DFT results

| Crystal | Space group | System | Method | Remark | Result | measured |
|---|---|---|---|---|---|---|
| FeCoB | Pbcm | uniaxial strain ε = +0.75% along [001] | DFT (PBE) | - | density of states within about 0.4 eV of the Fermi level 0.848 states/eV per atom; spin polarisation near the Fermi level -37.95 %; largest spin moment on one atom 2.046 μB; energy relative to the unstrained cell 0.323 meV/atom; uniaxial stress, positive in tension 1.866 GPa | - |
| PtCoSi2 | Pmc21 | - | PET-OMat-S (machine-learned potential) | - | volume 13 Å³/atom | - |
| MgZnO₂ | R3̄m | under biaxial strain of -2% in the (0001) plane | mBJ | - | theoretical smallest direct gap 4.023 eV | MgZnO2 (alloy, P63mc): band gap = 4.5 eV (film) |
| In₆AlGaSe₈ | Amm2 | - | rSCAN | - | mean electron effective mass 0.43 m_e | - |
| Sb₂Te₃ (diantimony tritelluride) | R3̄m | - | DFT (LDA) | - | shear modulus (Hill average) 26.48 GPa; Young's modulus (Hill average) 65.82 GPa; elastic constant C11 85.34 GPa; elastic constant C12 22.32 GPa; elastic constant C13 29.79 GPa; elastic constant C33 54.94 GPa | shear modulus = 18 GPa (polycrystal, 300 K, resonant ultrasound), Young's modulus = 45 GPa (polycrystal, 300 K, resonant ultrasound) |
| AuCuSn₂ | P6̄m2 | - | MACE-MPA-0 (machine-learned potential) | - | elastic constant C44 23.56 GPa | - |
| MgZn6O7 | C2/m | - | MACE-MPA-0 (machine-learned potential) | - | lowest optical phonon at the zone centre (negative if imaginary) 101.6 cm⁻¹ | - |
| Cs2ZnSeSO6 | R-3m | -0.5% biaxial strain in the (0001) plane | DFT (PBEsol) | doubtful | hole mass (harmonic mean over directions) 6.648 m_e | - |
| Ru₃Co | Imm2 | uniaxial strain ε = -3% along [010] | PET-OMat-S (machine-learned potential) | - | volume 13 Å³/atom | - |
| S (elemental sulfur) | C2/m | - | r2SCAN+rVV10 | - | density of states within about 0.2 eV of the Fermi level 0.354 states/eV per atom; mean Fermi velocity 4.990 10⁵ m/s | - |
| TiAl₃O₆ | R3 | - | DFT (PBEsol) | - | density 4.107 g/cm³; mean distance to the nearest neighbour 1.882 Å; lattice constant a 4.877 Å; lattice constant c 13.24 Å; mean distance from the Ti site to its 6 nearest neighbours 2.041 Å | - |
| Li₈PbO₆ (octalithium plumbate) | R3̄ | uniaxial strain ε = +1.6% along [0001] | WC | - | mean electron effective mass 0.61 m_e | - |
| CdBeSSe | P3m1 | - | PBE+D3(BJ) | - | formation energy -0.6 eV/atom | - |
| cubic perovskite barium metastannate | - | - | DFT (PBE) | doubtful | hole mass (harmonic mean over directions) 1.013 m_e | - |
| AlCl₃ (aluminium trichloride) | - | nanosheet | PET-MAD-S 1.6+D3(BJ) (machine-learned potential) | without LO-TO splitting | highest zone-center phonon frequency 490 cm-1 | - |
| Sr₂BN₂I | R3̄m | - | PET-OMAD-S (machine-learned potential) | - | bulk modulus 43 GPa | - |
| NaCl-type thallium monoiodide | - | - | r2SCAN+rVV10 | - | shear modulus (Hill average) 6.67 GPa; Young's modulus (Hill average) 17.84 GPa; energy relative to the Cmcm structure 17.17 meV/atom; Poisson's ratio (Hill average) 0.337 | - |
| wurtzite gallium monophosphide | - | under biaxial strain of +3% in the (112̄0) plane | DFT (PBEsol) | - | theoretical smallest direct gap 1.170 eV | GaP (wurtzite, P63mc): band gap = 2.13 eV (nanostructure, 4 K) |
| WMoSe₂Te₂ | P6̄m2 | - | PBE+D3(BJ) | - | formation energy -0.4 eV/atom | - |
| CrMoO₆ | P4/mmm | - | PET-OMAD-S (machine-learned potential) | - | lowest optical phonon at the zone centre (negative if imaginary) -512.9 cm⁻¹ | - |
| K2Fe4GeO9 | C2 | - | DFT (r2SCAN) | - | largest spin moment on one atom 4.000 μB | - |
| SmNiFeSn₂ | I4̄m2 | - | MACE-MPA-0 (machine-learned potential) | - | bulk modulus 77 GPa | - |
| fcc elemental ruthenium | - | - | CHGNet 0.3.0 (machine-learned potential) | - | bulk modulus 284 GPa | Ru (hexagonal, P63/mmc): bulk modulus = 321 GPa |
| VTi₂ZrN₄ | P2/m | under biaxial strain of +1% in the (010) plane | DFT (PBE) | - | density of states within about 0.2 eV of the Fermi level 0.398 states/eV per atom; spin polarisation near the Fermi level -6.13 %; largest spin moment on one atom 1.383 μB | - |
| Mg₂SnGeO₆ | R3 | - | SevenNet-0 (machine-learned potential) | - | volume 11 Å³/atom | - |
| TaMoSe₂S₂ | - | nanosheet | PET-OMat-S (machine-learned potential) | - | formation energy -0.9 eV/atom | - |
| Na₂WO₄ (sodium wolframate) | Fd3̄m | - | DFT (r2SCAN) | - | theoretical smallest direct gap 5.588 eV | - |
| BaLi₂S₂ | P3̄m1 | - | r2SCAN+D3(BJ) | - | volume 23 Å³/atom | - |
| HgZnSeTe | P3m1 | - | PBEsol+U+SOC | - | theoretical band gap 0.0 eV | - |
| Be₃Zn₃S₄Se₂ | Cm | uniaxial strain ε = +1% along [001] | DFT (LDA) | - | theoretical band gap 2.6 eV | - |
| NbW3S8 | P-6m2 | at 1.5 GPa | PBE+D3(BJ) | doubtful | density of states within about 0.4 eV of the Fermi level 0.186 states/eV per atom | - |
| GeZrO₄ | Cmmm | - | DFT (r2SCAN) | - | transverse speed of sound in a polycrystal 4.470 km/s; elastic Debye temperature 664.4 K | - |